| compound | space group | case | theory | remark | result | expt. |
|---|---|---|---|---|---|---|
| scheelite O4ScV | - | (001)-oriented surface, d_slab = 5.3 Å | DFT-HSE06 | - | computed lowest direct band-gap energy E_dir 4.725 eV | bulk O4ScV (I41/amd): optical gap = 3.49 eV (77 K, lowest band of the luminescence excitation spectrum) |
| monoclinic AgPd4 | C2/m | lithium incorporated on the palladium sublattice (next to 4 Ag and 8 Pd), 1-in-28 replacement | r2SCAN+D3(BJ) | doubtful: it includes the strain energy of another functional's geometry | ΔE_sub -1.03 eV | - |
| TlSe-type In0.5Ga0.5Se | - | (100)-oriented surface, d_slab = 4.1 Å | r2SCAN+SOC | doubtful: it includes the strain energy of another functional's geometry | γ_surf 0.30 J/m² | - |
| hexagonal CNTa2 | P-6m2 | neutral native nitrogen interstitial, 32-atom supercell | DFT-r2SCAN | - | largest host-atom relaxation distance 1.942 angstrom | - |
| orthorhombic AlNY3 | Cmcm | - | DFT-r2SCAN | - | mean density of states in a window of roughly ±0.4 eV centred on EF 0.660 states/eV per atom | - |
| tetragonal InMoPd6 | P4/mmm | - | DFT-r2SCAN | - | a 3.945 angstrom; cell parameter along the c axis 7.933 angstrom | - |
| hexagonal GaOSc3 | P63/mmc | indium incorporated on the gallium sublattice, 1-in-6 replacement | DFT-PBEsol | - | mean density of states in a window of roughly ±0.4 eV centred on EF 0.799 states/eV per atom | - |
| orthorhombic Ir3Zn | Imm2 | (100)-oriented surface, d_slab = 8.2 Å | DFT-PBEsol | - | mean nearest-neighbour distance 2.530 angstrom; z_max − z_min of the slab's atomic positions 6.711 angstrom; min. internuclear distance 2.467 angstrom | - |